Calculated properties

With r2SCAN, we obtain for TiMoSi [Pnma] a mean density of states in a window of roughly ±0.4 eV centred on E<sub>F</sub> of 0.480 states/eV per atom.
With r2SCAN+D3(BJ), we obtain for an As substitutional on Se (site 1 of 3) in In<sub>4</sub>Se<sub>3</sub>S [Imm2] (1 in 12) a ΔE<sub>sub</sub> of 1.86 eV.
Calculations on a neutral O vacancy (site 2 of 3) in LiBa<sub>5</sub>Nb<sub>4</sub>O<sub>15</sub> [R-3m] (25-atom cell, from the pure elements) with SevenNet-l3i5 (machine-learned potential) yield a formation energy E<sub>f</sub> of 5.17 eV.
With HSEsol+SOC, we obtain for the (110) surface of GeSi3 [I-42d] (3.9 Å film, hydrogen-capped) an EA of 2.66 eV.
Calculations on a Pd substitutional on Pt in PtAg<sub>3</sub> [P-6m2] (1 in 9) with PBEsol yield a ΔE<sub>sub</sub> of -0.01 eV.
Calculations on a Pb substitutional on In in InSnBr<sub>3</sub> [R3c] (1 in 6) with PBEsol yield a ΔE<sub>sub</sub> of 0.86 eV.
With PBEsol, we obtain for the (11-20) surface plane of Co<sub>2</sub>NiCu [P3m1] (3.7 Å film) (remark: doubtful) a spin polarisation near the Fermi level of -68.61 %.
With HSEsol, we obtain for CrCu<sub>8</sub> [I4/mmm] a computed energy band gap of 0.00 eV.
Calculations on the (11-20) surface of Ti [R-3m] (5.8 Å film) with MS1 (remark: doubtful: it includes the strain energy of another functional's geometry) yield a surface formation energy of 2.01 J m⁻². Measurements on Ti (phase not stated) find a mean surface energy of 1.7 J/m² (high temperature, printed temperature unit doubtful).
Calculations on Ti<sub>5</sub>CuSb<sub>2</sub> [I4/mcm] with r2SCAN-L yield a mean density of states in a window of roughly ±0.4 eV centred on E<sub>F</sub> of 1.146 states/eV per atom.
With r2SCAN, we obtain for LaZnAl [C2/m] an a-axis lattice constant of 10.75 Å, a lattice constant b of 4.663 Å, a unit cell dimension c of 7.693 Å, a theoretical density of 5.546 g/cc, an average nearest-neighbor distance of 2.824 Å and a mean separation ⟨d⟩ between aluminum and its 4 closest neighbors of 2.735 Å.
With r2SCAN, we obtain for the (010) surface of SrPb4Se5 [Immm] (9.2 Å film) a surface formation energy of 0.32 J m⁻².
With PET-OMAD-S (machine-learned potential), we obtain for the (010) surface plane of SrLaCuSe<sub>3</sub> [P2<sub>1</sub>/m] (4.1 Å film) a surface formation energy of 0.53 J m⁻².
Calculations on the (100) surface plane of MgHg<sub>4</sub>STe<sub>4</sub> [I-4m2] (6.8 Å film) with PET-OMAD-S (machine-learned potential) yield a surface formation energy of 0.21 J m⁻².
Calculations on the (100) surface of tetragonal YOCl [P4/nmm] (9.7 Å film) with r2SCAN yield an average nearest-neighbor distance of 2.431 Å, a slab thickness between the outermost nuclei of 7.942 Å and a closest atom–atom distance of 2.141 Å.
With HSE06, we obtain for a neutral Se vacancy (next to 2 Ti and 1 Zr) in a sheet of ZrTi3Se8 (36-atom cell) (remark: doubtful) an EA of 4.96 eV.
Calculations on an Al substitutional on Co (site 3 of 3) in Co<sub>3</sub>Pt<sub>2</sub>Pd<sub>2</sub>Ni [P-4m2] (1 in 12) with r2SCAN (remark: doubtful) yield a mean density of states in a window of roughly ±0.4 eV centred on E<sub>F</sub> of 0.810 states/eV per atom.
Calculations on a neutral Se vacancy (6-fold site) in a sheet of Bi<sub>2</sub>SSe<sub>2</sub> (35-atom cell, from the pure elements) with PBEsol yield a formation energy E<sub>f</sub> of 1.94 eV.
With r2SCAN+rVV10, we obtain for Ga2Sn2Bi [I4/mmm] a computed energy band gap of 0.00 eV.
With WC, we obtain for the (110) surface plane of TaRu<sub>2</sub>In [Fm-3m] (6.7 Å film) a work function of 4.53 eV.
Calculations on a P substitutional on Te (site 1 of 3) in Y<sub>3</sub>GeTe<sub>2</sub> [C2/m] (1 in 12) with PBEsol yield a ΔE<sub>sub</sub> of -0.53 eV.
Calculations on the (11-20) surface plane of Ru<sub>5</sub>Pt [P-6m2] (8.1 Å film) with LDA yield a computed energy band gap of 0.00 eV.
Calculations on the (311) surface of Ta [Im-3m] (6.4 Å film) with HSE12s (remark: doubtful: it includes the strain energy of another functional's geometry) yield a surface formation energy of 3.03 J m⁻². In the lab, Ta (Im-3m) shows a mean surface energy of 2.5 J/m² (solid at melting point).
With r2SCAN, we obtain for TaPt<sub>2</sub> [I4/mmm] a mean atomic volume of 16.2 Å3/atom. In the lab, TaPt2 (Cmcm) shows a volume of 15.90 Å³/atom (diffraction).